First-principles data

When Lu4ScCd5 [P4/mmm, no. 123] is calculated with MS-B86bl, the D(E) averaged from about 0.2 eV below to about 0.2 eV above EF is 0.709 states/eV per atom. When CrPt6Sb [P4/mmm, no. 123] is calculated with MACE-MPA-0 (machine-learned potential), the bulk elastic modulus is 203 GPa. When GaB4As3PSb [P1, no. 1] (+1% (100) biaxial strain) is calculated with r²SCAN (remark: doubtful), the CBM effective mass is 0.30 mₑ. When C9H9NO2 [P-1] (+1.2% biaxial strain in the (001) plane) is calculated with HSE06+D3, the volume per atom is 9.1 Å3/atom. Measurements on unstrained C9H9NO2 (P-1) find a volume of 9.22 Å³/atom (150 K, diffraction). When C10H8BF2N2 [P-1, no. 2] is calculated with r²SCAN+D3(BJ) (remark: without LO-TO splitting), the ω_max(Γ) is 3219 cm^-1. We ran HSE06 on Cd4MnSe4Te [I-4, no. 82] and found that its computed energy band gap is 1.45 eV. We ran vdW-DF-C09 on InAlB2P4 [P3m1, no. 156] (ε_biax = -4.5% in the (0001) plane, all other strains zero) and found that its D(E) averaged from about 0.2 eV below to about 0.2 eV above EF is 0.217 states/eV per atom. When Hf2Co2Ag [P4/mbm, no. 127] is calculated with PBEsol, the volume per atom is 15.5 Å3/atom.